Simulation summary

When Ti2P2As3Br3 [Cm] is calculated with PET-OMat-S (machine-learned potential) (remark: doubtful: it includes the strain energy of another functional's geometry), the formation energy is -0.45 eV per atom.
We ran PBEsol on PdNi3Si2 [P-3m1] and found that its volume is 11.5 Å³ per atom.
We ran PBE on cubic fluorite tin dioxide (remark: without LO-TO splitting) and found that its highest zone-center phonon frequency is 503 cm⁻¹. Experiment gives SnO2 (rutile (cassiterite), P42/mnm) a highest zone-centre phonon of 773 cm⁻¹ (Raman).
When ZnO [F-43m] (+1.6% uniaxial strain along [111], other dimensions held) is calculated with HSE06@PBE, the calculated band gap is 2.30 eV. As measured, unstrained ZnO (zinc blende, F-43m) has a band gap of 3.27 eV.
When PbGeP2 [R3m] is calculated with PBE+D3(BJ), the formation energy is 0.16 eV per atom.
We ran MACE-MPA-0 (machine-learned potential) on Hf4CoCu [C2/m] (-1.5% uniaxial strain along [010]) and found that its volume is 18.2 Å³ per atom.
When indium monotelluride (InTe) [R3m] is calculated with PBE+D3(BJ), the lowest optical phonon at the zone centre (negative if imaginary) is 32.45 cm⁻¹.
We ran r2SCAN on Rb2Mn2FeO4 [C2/c] and found that its largest spin moment on one atom is 4.370 μB.
We ran HSE06 on In5GaN6 [P3m1] (-3% uniaxial strain along [11-20], other dimensions held) and found that its calculated band gap is 0.86 eV.
We ran PBEsol on CdZn2Al2O6 [R3m] and found that its mean electron effective mass is 0.27 electron masses.
When a sheet of Mo2S3Te (-3% biaxial strain in its plane) is calculated with PBE, the ionization potential is 5.01 eV.
We ran PBE on Cu2GeTe3 [Imm2] (+2% biaxial strain in the (100) plane) and found that its density of states within about 0.2 eV of the Fermi level is 0.197 states/eV per atom.